First-principles data

A substitutional F impurity at the O site (FO) (site 3 of 3) in chromium trioxide in Ama2 (1-in-24 replacement) was studied in r2SCAN+rVV10, where its unit cell dimension a equals 5.680 Å, its unit-cell parameter b equals 8.257 Å, its unit cell dimension c equals 4.687 Å, its ⟨d⟩ from the doped site to its 2 NNs equals 1.868 Å and its relative change in volume per atom equals 0.056 %.

A substitutional N impurity at the O site (NO) (4-fold site) in InAl3O6 in R3 (N doping level: 16.7%) was studied in DFT-PBE, where its unit cell dimension a equals 5.062 Å, its unit cell dimension c equals 13.55 Å, its ⟨d⟩ from the doped site to its 4 NNs equals 2.037 Å and its relative change in volume per atom equals 2.355 %.

Within DFT-PBEsol, a substitutional As impurity at the Te site (AsTe) in TaTeF2 in P4/mmm (1-in-8 replacement) is found to have a unit cell dimension a of 4.048 Å, a unit cell dimension c of 5.294 Å, a ⟨d⟩ from the doped site to its 2 NNs of 2.462 Å and a relative change in volume per atom of -0.985 %.

Ge2Si3C3Sn2 in R3m was studied in DFT-PBE, where its unit cell dimension a equals 3.627 Å and its unit cell dimension c equals 45.20 Å.

Within DFT (LDA), a substitutional Ag impurity at the Cd site (AgCd) (next to 2 Se and 2 Te) in Cd4STe2Se in Pmm2 (Ag doping level: 6.25%) is found to have a unit cell dimension a of 4.346 Å, a unit-cell parameter b of 8.671 Å, a unit cell dimension c of 6.149 Å, a ⟨d⟩ from the doped site to its 4 NNs of 2.618 Å and a relative change in volume per atom of -0.864 %.

La2TiMoN4 in P-6m2 was studied in DFT-PBEsol, where its unit cell dimension a equals 3.152 Å and its unit cell dimension c equals 11.69 Å.

Li substituting for Zn in Mg2ZnO3 in P-3m1 (1 in 9) was studied in DFT (r2SCAN), where its unit cell dimension a equals 2.983 Å, its unit cell dimension c equals 7.305 Å, its ⟨d⟩ from the doped site to its 6 NNs equals 2.160 Å and its relative change in volume per atom equals -0.554 %.

Within DFT (LDA), a substitutional Ge impurity at the Al site (GeAl) (4-fold site) in Pt3Al7 in Im-3m (Ge doping level: 3.57%) is found to have a unit cell dimension a of 8.685 Å, a ⟨d⟩ from the doped site to its 4 NNs of 2.575 Å and a relative change in volume per atom of 0.110 %.

Within DFT-PBE, GeSi3C3Sn in P3m1 is found to have a unit cell dimension a of 3.396 Å, a unit cell dimension c of 11.48 Å, a mass density of 4.512 g cm⁻³, a mean nearest-neighbour distance of 2.002 Å and a shortest interatomic distance of 1.866 Å.

Fe2GeSi in P-6m2 was studied in DFT-PBEsol, where its unit cell dimension a equals 4.866 Å and its unit cell dimension c equals 7.686 Å.

sodium bromide in R-3m (at a (111) biaxial strain of +1.5%) was studied in DFT-PBE, where its unit cell dimension a equals 4.322 Å and its unit cell dimension c equals 10.35 Å.

A substitutional Br impurity at the S site (BrS) (site 1 of 4) in MoSSe in Cm (Br doping level: 12.5%) was studied in PBE+D3(BJ), where its unit cell dimension a equals 25.61 Å, its unit-cell parameter b equals 3.220 Å, its unit cell dimension c equals 5.574 Å, its ⟨d⟩ from the doped site to its 3 NNs equals 2.642 Å and its relative change in volume per atom equals 1.146 %.

NiClI in R3m was studied in PBE+D3(BJ), where its unit cell dimension a equals 3.706 Å, its unit cell dimension c equals 18.02 Å, its mass density equals 5.137 g cm⁻³, its mean nearest-neighbour distance equals 2.535 Å and its average interlayer distance d equals 6.006 Å.

W2ReO9 in Cmmm was studied in DFT-PBEsol, where its unit cell dimension a equals 7.413 Å, its unit-cell parameter b equals 12.76 Å and its unit cell dimension c equals 3.792 Å.

PZT 50/50 in P4mm was studied in DFT-PBEsol, where its unit cell dimension a equals 5.634 Å, its unit cell dimension c equals 4.264 Å, its mass density equals 7.968 g cm⁻³, its mean nearest-neighbour distance equals 2.038 Å and its mean bond length at the Pb site for 8-fold coordination equals 2.691 Å.

Within PBE+D3(BJ), NbSTe in R3m is found to have a unit cell dimension a of 3.458 Å, a unit cell dimension c of 18.75 Å, a mass density of 6.482 g cm⁻³, a mean nearest-neighbour distance of 2.569 Å and an average interlayer distance d of 6.248 Å.

Within DFT (r2SCAN), a substitutional Ga impurity at the Ge site (GaGe) in Mg2TiGeO6 in R3 (1-in-4 replacement) is found to have a unit cell dimension a of 5.013 Å, a unit cell dimension c of 13.84 Å, a ⟨d⟩ from the doped site to its 6 NNs of 1.995 Å and a relative change in volume per atom of 0.688 %.

dicalcium stannide in Pnma was studied in DFT-PBE, where its unit cell dimension a equals 7.811 Å, its unit-cell parameter b equals 5.128 Å and its unit cell dimension c equals 9.602 Å. Measurements on it find a = 7.975, b = 5.044 Å (experimental column, on the paper's own axes).

Within DFT-PBEsol, Ti6GaAl5 in C2/m is found to have a unit cell dimension a of 7.901 Å, a unit-cell parameter b of 8.036 Å and a unit cell dimension c of 6.237 Å.

Within DFT-PBE, alpha-Ta5Si3 in I4/mcm is found to have a unit cell dimension a of 6.560 Å and a unit cell dimension c of 11.94 Å. When it is measured, a = 6.516, c = 11.873 Å (experimental value quoted from Jiang and Junru 1988).

Within DFT-PBE, TaVSi4 in F222 is found to have a unit cell dimension a of 4.680 Å, a unit-cell parameter b of 8.301 Å, a unit cell dimension c of 8.572 Å, a mass density of 6.865 g cm⁻³, a mean nearest-neighbour distance of 2.517 Å and a mean bond length at the Ta site for 10-fold coordination of 2.670 Å.

A substitutional P impurity at the Te site (PTe) (site 3 of 3) in Ga4Te3Se in P-3m1 (1-in-18 replacement) was studied in r2SCAN+D3(BJ), where its unit cell dimension a equals 3.989 Å, its unit cell dimension c equals 32.93 Å, its ⟨d⟩ from the doped site to its 3 NNs equals 2.319 Å and its relative change in volume per atom equals -2.030 %.

Within DFT-PBEsol, a substitutional P impurity at the S site (PS) in magnesium cobalt sulfide in Fd-3m (1-in-16 replacement) is found to have a unit cell dimension a of 9.674 Å, a ⟨d⟩ from the doped site to its 4 NNs of 2.287 Å and a relative change in volume per atom of 0.282 %.

Within DFT-PBEsol, a substitutional As impurity at the Ge site (AsGe) (next to 2 Pb and 2 Si) in PbSi2Ge3 in Imm2 (As doping level: 6.67%) is found to have a unit cell dimension a of 4.058 Å, a unit-cell parameter b of 12.24 Å, a unit cell dimension c of 5.838 Å, a ⟨d⟩ from the doped site to its 4 NNs of 2.581 Å and a relative change in volume per atom of 0.318 %.